First-principles data

Zn6Se2STe3 in P31m; Stillinger-Weber (force field); average volume per atom 25 A^3/atom
beryllium in Cmcm; PBE; average volume per atom 8 A^3/atom [experiment: Be (P63/mmc): volume 8.11 Å³/atom (diffraction)]